Q: What does r2SCAN shifted to the HSE06 gap give for Pb4Sn2Ta2O13 (space group Imm2)?
A: The RI (long-wavelength limit) is 2.27, the electronic part of the relative permittivity (εel) is 5.17, the n(589 nm) is 2.37, the double refraction at long wavelengths is 0.042, the birefringence Δn at 589 nm is 0.049 and the E_onset (direct absorption, α = 1/μm) is 3.21 eV.

Q: What does r2SCAN+rVV10 shifted to the HSE06 gap give for C₅H₈F₄N₂O (space group C2/c)?
A: The RI (long-wavelength limit) is 1.56, the electronic part of the relative permittivity (εel) is 2.45, the n(589 nm) is 1.58, the double refraction at long wavelengths is 0.050, the birefringence Δn at 589 nm is 0.052 and the Abbe's number is 76.

Task: estimate the r2SCAN shifted to the HSE06 gap result for NaCa₃RhO₆ (space group R3̄c).
Answer: RI (long-wavelength limit) 2.82, electronic part of the relative permittivity (εel) 7.94, n(589 nm) 1.98, double refraction at long wavelengths 0.621, birefringence Δn at 589 nm 2.001 and E_onset (direct absorption, α = 1/μm) 1.42 eV

Q: What does r2SCAN+rVV10 shifted to the HSE06 gap give for C₂H₁₂ClNNa₂O₈P₂ (space group P2₁/m)?
A: The RI (long-wavelength limit) is 1.56, the electronic part of the relative permittivity (εel) is 2.43, the n(589 nm) is 1.57, the double refraction at long wavelengths is 0.046, the birefringence Δn at 589 nm is 0.047 and the Abbe's number is 68.

Q: What does r2SCAN+rVV10 shifted to the HSE06 gap give for C₁₃H₈F₂O (space group C2/c)?
A: The RI (long-wavelength limit) is 1.79, the electronic part of the relative permittivity (εel) is 3.19, the n(589 nm) is 1.84, the double refraction at long wavelengths is 0.411, the birefringence Δn at 589 nm is 0.473 and the Abbe's number is 19.

Q: What does r2SCAN+U shifted to the HSE06 gap give for ScV(PO₄)₂ (space group C2/m)?
A: The RI (long-wavelength limit) is 1.78, the electronic part of the relative permittivity (εel) is 3.17, the n(589 nm) is 1.80, the double refraction at long wavelengths is 0.127, the birefringence Δn at 589 nm is 0.142 and the Abbe's number is 44.

Task: estimate the r2SCAN+U shifted to the HSE06 gap result for Ra₂UPuO₆ (space group Fm3̄m).
Answer: RI (long-wavelength limit) 2.13, electronic part of the relative permittivity (εel) 4.53, n(589 nm) 2.26, E_onset (direct absorption, α = 1/μm) 2.69 eV, computed excess of the optical onset over the energy gap 0.36 eV and E_onset (direct absorption, α = 10/μm) 2.94 eV

Task: estimate the r2SCAN+U shifted to the HSE06 gap result for YNiF₆ (space group P1̄).
Answer: RI (long-wavelength limit) 1.57, electronic part of the relative permittivity (εel) 2.48, n(589 nm) 1.60, double refraction at long wavelengths 0.079, birefringence Δn at 589 nm 0.086 and Abbe's number 22

Q: What does r2SCAN+U+rVV10 shifted to the HSE06 gap give for Na₂TlVCl₆ (space group P1)?
A: The RI (long-wavelength limit) is 1.82, the electronic part of the relative permittivity (εel) is 3.30, the n(589 nm) is 1.87, the double refraction at long wavelengths is 0.019, the birefringence Δn at 589 nm is 0.033 and the E_onset (direct absorption, α = 1/μm) is 2.73 eV.

Q: What does r2SCAN shifted to the HSE06 gap give for KAsP₂O₈ (space group R3̄)?
A: The RI (long-wavelength limit) is 1.63, the electronic part of the relative permittivity (εel) is 2.67, the n(589 nm) is 1.65, the double refraction at long wavelengths is 0.042, the birefringence Δn at 589 nm is 0.048 and the Abbe's number is 56.

Q: What does r2SCAN+rVV10 shifted to the HSE06 gap give for C17H16N2O (space group P1)?
A: The RI (long-wavelength limit) is 1.78, the electronic part of the relative permittivity (εel) is 3.16, the n(589 nm) is 1.82, the double refraction at long wavelengths is 0.138, the birefringence Δn at 589 nm is 0.151 and the Abbe's number is 28.

Q: What does r2SCAN shifted to the HSE06 gap give for BiAl(BO₃)₂ (space group C2)?
A: The RI (long-wavelength limit) is 1.72, the electronic part of the relative permittivity (εel) is 2.96, the n(589 nm) is 1.74, the double refraction at long wavelengths is 0.104, the birefringence Δn at 589 nm is 0.110 and the Abbe's number is 41.

Q: What does r2SCAN+rVV10 shifted to the HSE06 gap give for C₆H₁₃N₃O₉S₂ (space group P1̄)?
A: The RI (long-wavelength limit) is 1.63, the electronic part of the relative permittivity (εel) is 2.64, the n(589 nm) is 1.65, the double refraction at long wavelengths is 0.202, the birefringence Δn at 589 nm is 0.221 and the Abbe's number is 40.

Task: estimate the r2SCAN shifted to the HSE06 gap result for RbNa₂MnH₆ (space group P2₁/c).
Answer: RI (long-wavelength limit) 1.76, electronic part of the relative permittivity (εel) 3.10, n(589 nm) 1.82, double refraction at long wavelengths 0.025, birefringence Δn at 589 nm 0.037 and E_onset (direct absorption, α = 1/μm) 2.77 eV

In the lab, La3Ga5.5Ta0.5O14 (alloy, P321) shows a size of the birefringence of 0.0295 (at 589.3 nm, optically positive, prism goniometry).
Q: What does r2SCAN shifted to the HSE06 gap give for La₆Ga₁₁TaO₂₈ (space group C2)?
A: The RI (long-wavelength limit) is 1.91, the electronic part of the relative permittivity (εel) is 3.64, the n(589 nm) is 1.94, the double refraction at long wavelengths is 0.023, the birefringence Δn at 589 nm is 0.024 and the Abbe's number is 42.

Q: What does r2SCAN shifted to the HSE06 gap + SOC give for NaPb₂SbBr₈ (space group P2/m)?
A: The RI (long-wavelength limit) is 2.28, the electronic part of the relative permittivity (εel) is 5.19, the n(589 nm) is 2.52, the double refraction at long wavelengths is 0.033, the birefringence Δn at 589 nm is 0.101 and the E_onset (direct absorption, α = 1/μm) is 2.68 eV.